{"compound": "Ta-Co-Pt-Zn compound TaCoPtZn", "space_group": "I-4m2", "method": "GGA-PBEsol", "theoretical band gap [eV]": 0.0}
{"compound": "KLaO2", "space_group": "R-3m", "system": "at 2.5 GPa", "method": "DFT-LDA", "V/N [Å^3/atom]": 17, "experiment": "KLaO2 (R-3m) at ambient pressure: volume 18.49 Å³/atom (diffraction)"}
{"compound": "Al7P2As3Sb2", "space_group": "R3m", "method": "r²SCAN", "lowest Γ-point phonon frequency excluding acoustic modes (imaginary reported as negative) [cm⁻¹]": 38.58}
{"compound": "CsAuSe (cesium gold selenide)", "space_group": "Cmcm", "method": "MACE-MPA-0 (machine-learned potential)", "V/N [Å^3/atom]": 39, "experiment": "volume 35.34 Å³/atom (diffraction)"}
{"compound": "Lu2Ti2O7 (lutetium titanium oxide)", "space_group": "C2/m", "system": "uniaxial strain ∥ [001]: +1.5%", "method": "r²SCAN", "lowest Γ-point phonon frequency excluding acoustic modes (imaginary reported as negative) [cm⁻¹]": 102.2}
{"compound": "W-Mo compound W5Mo4", "space_group": "I4/mmm", "system": "biaxial ε_∥ = -2%, (100) plane", "method": "EAM (force field)", "remark": "without LO-TO splitting", "ω_max(Γ) [cm⁻¹]": 259}
{"compound": "Zn2SnO4 (zinc tin oxide)", "space_group": "I-42d", "method": "r²SCAN", "frequency of the highest optical mode at Γ in the computed cell [cm⁻¹]": 675.4}
{"compound": "CrB-type MoB", "method": "OFR2", "density of electronic states g(E) within roughly 0.2 eV on either side of the Fermi level [states/eV per atom]": 0.444, "avg. Fermi velocity v_F [10⁵ m/s]": 5.850}